First-principles data

According to GGA-PBE, VAl3O6 (R3) (-1% biaxial strain in the (0001) plane) has a cell volume per atom of 9.0 Å³/atom.
At the GGA-PBEsol level, ordered ScGa0.5Al0.5O3 (P-6m2, No. 187) (uniaxially strained by +0.8% along [0001]) shows an average strain perpendicular to the loading direction of -0.233 %.
At the rev-vdW-DF2 level, Sn2TiS5Se (P3m1) shows a cell volume per atom of 22.2 Å³/atom.
According to HSE06@PBE, CaPbS2 (P4/mmm, No. 123) (cell parameters taken from CaPbSe2) has a computed energy band gap of 1.54 eV.
At the GGA-PBEsol level, Hf4Co7Ge6 (Im-3m, No. 229) (at 2.5 gigapascals) (remark: doubtful: the average over energy may be far from the value at the Fermi level itself, and can even change the other way) shows a density of states within about 0.4 eV of the Fermi energy of 0.445 states/eV per atom.
At the LDA level, PtCuSn2 (Pnnm) (+3% biaxial strain in the (001) plane) shows a density of states within about 0.2 eV of the Fermi energy of 0.386 states/eV per atom.
According to GFN1-xTB (tight binding), ordered WS0.75Se1.25 (P3m1, No. 156) (uniaxially strained by +0.75% along [0001]) has a conduction-band effective mass of 0.76 m_e.
According to rev-vdW-DF2, Pb5S3Te2 (I4/mmm) (+0.75% biaxial strain in the (110) plane) has a cell volume per atom of 31.6 Å³/atom.
At the GGA-PBE level, ordered Ta0.25Nb0.75O2 (Cmmm, No. 65) ((001) in-plane biaxial strain of +2%) shows a density of states within about 0.4 eV of the Fermi energy of 0.437 states/eV per atom and an average in-plane stress (tensile positive) of 6.441 GPa.
At the HSE level, a sheet of Cu2WS4 (uniaxially strained in-plane by +2%, normal to a shortest lattice vector) shows a VBM depth below vacuum of 6.48 eV.
At the GGA-PBEsol level, Ti2Ni2Cu2Al9 (P3m1, No. 156) shows a bulk modulus B0 of 113 GPa.
According to RPBE, 1T-PdTe2 ((0001) in-plane biaxial strain of +1.2%) has a cell volume per atom of 26.3 Å³/atom. Experiment gives unstrained PdTe2 (P-3m1) a volume of 23.90 Å³/atom (113 K, diffraction).